Computed values

formula, symmetry, case, measured, functional, remark, volume [Å³/atom]
NaLiSb2Se4, "Pmm2, #25", +1% uniaxial deformation along [001], -, PET-OMAD-S (machine-learned potential), -, 24
ordered W0.5Mo0.5Al5, "P312, #149", +1% uniaxial deformation along [11-20], -, MACE-MPA-0 (machine-learned potential), -, 15
MgInAlO4, "R3m, #160", +2% uniaxial deformation along [1-100], -, SevenNet-0 (machine-learned potential), -, 12
ZrS2, Pbcn, -, -, DFT (PBEsol), -, 22
Cd3GaN, "Pm-3m, #221", -, -, PET-OMat-S (machine-learned potential), -, 20
cubic strontium chloride, -, +2% (001) biaxial strain, unstrained SrCl2 (Fm-3m): volume 28.23 Å³/atom (diffraction), r2SCAN+D3(BJ)-ATM, -, 29
HfWC2, "R-3m, #166", +1.2% (11-20) biaxial strain, -, PET-MAD-S 1.6 (machine-learned potential), -, 11
NaCa4AsO3, "P-6m2, #187", -, -, r2SCAN meta-GGA, -, 23
CuIn2O4, "Fd-3m, #227", -, CuIn2O4 (I4/mmm): volume 13.51 Å³/atom (diffraction), PET-OMat-S (machine-learned potential), -, 13
Ge3S2Te, "P-3m1, #164", -, -, PET-MAD-S 1.6 (machine-learned potential), -, 22
CsAu3PCl, P3m1, -, -, PET-MAD-S 1.6+D3(BJ) (machine-learned potential), doubtful: it relaxed to a cell whose proportions differ from the given one's by over 8%, 28
cinnabar mercury telluride, -, pressurized to 0.5 GPa, HgTe (F-43m) at ambient pressure: volume 34.01 Å³/atom (diffraction), rev-vdW-DF2, -, 32
rock salt lanthanum monoselenide, "Fm-3m, #225", -, volume 27.65 Å³/atom (diffraction), DFT (PBEsol), -, 27
GeSb2S4, "R3m, #160", pressurized to 6 GPa, -, DFT-LDA, -, 20
ScAlO3 (scandium aluminate), "C2/c, #15", -, "ScAlO3 (Pnma): volume 9.30 Å³/atom (283 K, diffraction)", r2SCAN meta-GGA, -, 9
VTiCN, "R3m, #160", +2% uniaxial deformation along [1-100], -, DFT (PBEsol), -, 9
LiLuO2, "R-3m, #166", -, -, MACE-MPA-0 (machine-learned potential), -, 12
stannite CZTSe, -, +1.5% (100) biaxial strain, unstrained Cu2ZnSnSe4 (I-42m): volume 22.93 Å³/atom (diffraction), DFT-LDA, -, 23
Sn2SeTe, R-3m, -, -, PET-OMat-S (machine-learned potential), -, 30
Y3Sc3InN7, "R3m, #160", +3% uniaxial deformation along [0001], -, DFT (PBE), -, 13
Cd3ZnS2Se2, "Pm, #6", -0.75% uniaxial deformation along [010], -, PET-MAD-S 1.6 (machine-learned potential), -, 25
BaRu2As2, "I4/mmm, #139", pressurized to 20 GPa, -, DFT (PBEsol), -, 17
tetragonal hafnium oxide, -, -, HfO2 (P21/c): volume 11.53 Å³/atom (diffraction), DFT (PBEsol), -, 11
SnWO5, Pm, +0.75% biaxial strain in the (001) plane, -, SevenNet-0 (machine-learned potential), -, 15
ordered W0.75Mo0.25O3, "P4mm, #99", pressurized to 4 GPa, -, DFT (PBEsol), -, 14
InGaAsSb, Pmm2, +2.4% biaxial strain in the (001) plane, -, r2SCAN meta-GGA, -, 29
AlMo3, "R-3m, #166", -, -, EAM (force field), -, 16
SrCrGa3, P21/m, -, -, DFT (PBE), -, 21
chalcopyrite zinc tin phosphide, "I-42d, #122", -, -, r2SCAN meta-GGA, -, 23
Sn2S2SeTe, P3m1, -, -, PBE+D3(BJ), -, 25
AlInPAs, R3m, -0.8% biaxial strain in the (11-20) plane, -, DFT (PBE), -, 25
NbMoSe4, "Cm, #8", -1.5% uniaxial deformation along [100], -, GFN1-xTB (tight binding), -, 18